[PET-OMat, Reuss's bound at 300 K, on a structure that the potential relaxed and DFT didn't] EuF2 (Fm-3m): compression modulus = 64 GPa [experiment: bulk modulus 64.4 GPa (fluorite, single crystal, 300 K, adiabatic, from single-crystal constants, ultrasonic pulse)]
[B3LYP] rocksalt ytterbium monosulfide (Fm3̄m): compression modulus = 54 GPa [experiment: bulk modulus 74 GPa]
[HSE06] antifluorite beryllium carbide: compression modulus = 213 GPa
[HSE06] antifluorite Mg2Ge (Fm-3m): compression modulus = 54 GPa [experiment: bulk modulus 54.6 GPa (Voigt average from measured stiffnesses)]
[MS2] orthorhombic calcium stannate: compression modulus = 152 GPa [experiment: bulk modulus 163 GPa (high-pressure diffraction)]
[vdW-DF3-opt2] CaB3O3(OH)5·4H2O (P21/c) (remark: it relaxed far from the starting structure): compression modulus = 36 GPa
[revTPSS] Ca2MgSi2O7 (P-421m): compression modulus = 90 GPa [experiment: bulk modulus 93.5 GPa (powder, synchrotron X-ray diffraction)]
[rVV10] C15 CaAl₂ (Fd3̄m): compression modulus = 58 GPa [experiment: bulk modulus 47 GPa]
[r2SCAN] fluorite-type strontium chloride: compression modulus = 38 GPa [experiment: bulk modulus 36.2 GPa]
[revPBE] zinc-blende BP (F-43m): compression modulus = 157 GPa [experiment: bulk modulus 173 GPa (zinc blende, elastic measurements)]
[MS2] hexagonal Bi₂Ge₃O₉ (P6₃/m): compression modulus = 48 GPa
[r2SCAN+rVV10] L12 FeNi3 (Pm-3m): compression modulus = 218 GPa
[PBE] Re2P (Pnma): compression modulus = 299 GPa [experiment: bulk modulus 304 GPa (powder)]
[r2SCAN, Reuss's bound, as under hydrostatic pressure] NbSe3 (P21/m): compression modulus = 24 GPa
[B3LYP, Reuss's bound, as under hydrostatic pressure] orthorhombic Fe₇C₃ (Pnma) (remark: it relaxed far from the starting structure): compression modulus = 142 GPa [experiment: Fe7C3 (hexagonal, ferromagnetic, P63mc): bulk modulus 201 GPa (300 K, powder XRD in diamond-anvil cell and multi-anvil press)]
[revPBE+D3] rocksalt silver chloride (Fm3̄m): compression modulus = 48 GPa [experiment: bulk modulus 44 GPa]